First-principles data

orthorhombic FeMnPdNi [Pmmm] | MACE-MPA-0 (machine-learned potential) | compression modulus 150 GPa
trigonal InAl₇N₈ [P3m1] | GGA-PBE | crystal density 3.834 g/cm^3 | mean nearest-neighbor separation 1.916 Å | a 3.177 Å | length of lattice vector c 20.60 Å | average nearest-neighbor distance at the 4-coordinate In site 2.108 Å
hexagonal BaLi₉Co₂ [P6/mmm] | GGA-PBEsol | calculated band gap Eg 0.0 eV
tetragonal HfNbCN [P4/mmm] | PET-OMat-S (machine-learned potential) | modulus of rigidity (Hill average) 166.7 GPa | Young's modulus (Voigt–Reuss–Hill average) 412.7 GPa | C11 450.0 GPa | C12 196.3 GPa | C13 111.1 GPa | C33 626.7 GPa
trigonal AgPd₆AuSn₄ [P3̄m1], at 1.5 GPa | GGA-PBE | volume change -1.207 %
hexagonal Ti₃Ir₃GeSi₂ [P6̄], +1% biaxial strain in the (0001) plane | PET-OMAD-S (machine-learned potential) | volume 15 Å^3/atom
hexagonal MgO [P6₃mc], on the lattice of ZnO | HSE | calculated lowest direct bandgap 5.057 eV [measured: unstrained MgO (Fm-3m): band gap = 7.8 eV]
tetragonal SrSnO₃ [I4/mcm] | r²SCAN | E_form -2.5 eV per atom
TaNbN2 [P2/m], at 12 GPa | DFT-LDA | electronic DOS in a window of about ±0.4 eV centered on the Fermi energy 0.404 states/eV per atom
ZrGeSi2O8 [Pm] | GGA-PBEsol | average nearest-neighbor distance at the 6-coordinate Zr site 2.056 Å
Ir3Co7 [P3m1], -0.5% biaxial strain in the (0001) plane | GGA-PBEsol | volume 12 Å^3/atom
trigonal In₃GaTe₄ [P3m1], -3% biaxial strain in the (0001) plane, other dimensions held | TASK | conduction-band effective mass 0.40 m₀